DFT results

Calculations on CZSiS (Cu2ZnSiS4) in Ama2 with MACE-MPA-0 (machine-learned potential) (remark: without LO-TO splitting) yield a highest optical phonon frequency at Γ of 488 cm^-1.
With DFT-PBEsol, we obtain for TaNbN2 in Imm2 (-3% biaxial strain in (001), no Poisson relaxation) (remark: without LO-TO splitting) a highest optical phonon frequency at Γ of 635 cm^-1.
Calculations on CaAuAs in P-6m2 with PET-OMAD-S (machine-learned potential) (remark: without LO-TO splitting) yield a highest optical phonon frequency at Γ of 195 cm^-1.
With DFT (LDA), we obtain for SiSe3 in P21/m (remark: without LO-TO splitting) a highest optical phonon frequency at Γ of 442 cm^-1.
With SevenNet-l3i5 (machine-learned potential), we obtain for Na4Cu2I5Cl in C2/m (remark: without LO-TO splitting) a highest optical phonon frequency at Γ of 179 cm^-1.
Calculations on titanium(IV) oxide (TiO2) in P41212 with DFT-PBEsol (remark: without LO-TO splitting) yield a highest optical phonon frequency at Γ of 998 cm^-1. When TiO2 (rutile, P42/mnm) is measured, the highest zone-centre phonon is 826 cm⁻¹ (Raman).
Calculations on Nb2RuTi3 in P63/mmc with DFT (r2SCAN) (remark: without LO-TO splitting) yield a highest optical phonon frequency at Γ of 391 cm^-1.
With MACE-MPA-0 (machine-learned potential), we obtain for Ca4Zr3O10 in I4/mmm (remark: without LO-TO splitting) a highest optical phonon frequency at Γ of 793 cm^-1.
With DFT-PBEsol, we obtain for C4H10Cl2N6O4Zn in P21/c (4 GPa) (remark: without LO-TO splitting) a highest optical phonon frequency at Γ of 3401 cm^-1.
Calculations on Nb2MoCrN4 in P-6m2 with SevenNet-l3i5 (machine-learned potential) (remark: without LO-TO splitting) yield a highest optical phonon frequency at Γ of 630 cm^-1.
Calculations on Cs2RuI6 in Fm-3m with MACE-MPA-0 (machine-learned potential) (remark: without LO-TO splitting) yield a highest optical phonon frequency at Γ of 139 cm^-1.
With DFT (r2SCAN), we obtain for Ni2Pt7 in Fmmm (remark: doubtful: the result may have an error that comes from the set-up or the analysis; without LO-TO splitting) a highest optical phonon frequency at Γ of 207 cm^-1.